Simulation summary

We ran r²SCANh on Sr2TiPtO6 (P4/mbm) (remark: doubtful: it includes the strain energy of another functional's geometry) and found that its relative energy E_rel (reference: I4/m ordering) is 19.29 meV atom⁻¹.

We ran GGA-PBEsol on MnNF (Pmn21) (remark: doubtful: it relaxed to a cell whose proportions differ from the given one's by over 8%) and found that its cell volume per atom is 10 Å3/atom.

We ran MACE-MPA-0 (machine-learned potential) on Cs2RbAsF6 (Fm-3m) (biaxial ε∥ = -1.2%, (110) plane) and found that its ΔE vs. the undeformed cell is 0.997 meV atom⁻¹ and its mean in-plane stress (negative in compression) is -0.614 GPa.

We ran r²SCAN+D4 on C17H15NO4 (P1) (4.5 GPa) and found that its cell volume per atom is 8 Å3/atom. In the lab, C17H15NO4 (P1) at ambient pressure shows a volume of 10.02 Å³/atom (293 K, diffraction).

We ran r²SCAN on TlNiAlF6 (P312) (+2.4% biaxial strain in the (0001) plane) (remark: doubtful) and found that its hole conductivity effective mass (directional harmonic mean) is 8.953 m_0.

We ran MS0 on Mg2HgCdSe4 (P3) (remark: doubtful: it includes the strain energy of another functional's geometry) and found that its ΔHf is -0.9 eV atom⁻¹.

We ran rSCAN on MgZrCo2 (Fm-3m) and found that its calculated bandgap energy is 0.0 eV.

We ran GGA-PBEsol on Co2Ni3Si10 (Immm) (biaxial ε∥ = +1.2%, (001) plane) and found that its cell volume per atom is 13 Å3/atom.

We ran rVV10 on C14H8CuAs6O2 (P-1) (3 GPa) and found that its electronic DOS in a window of about ±0.4 eV centered on the Fermi energy is 0.100 states/eV per atom.

We ran HSE06+D3 on SeO3 (Cmcm) (4 GPa) (remark: doubtful) and found that its hole conductivity effective mass (directional harmonic mean) is 2.293 m_0.

When Ba2EuSb2 (P-3m1) is calculated with PET-OMat-S (machine-learned potential) (remark: without LO-TO splitting), the ω_max(Γ) is 117 cm⁻¹.

When wurtzite LiBr (4.5 GPa) is calculated with GW (G₀W₀@PBE), the calculated minimum direct band gap is 7.697 eV. In experiments on LiBr (NaCl structure, Fm-3m) at ambient pressure, the band gap is 7.95 eV.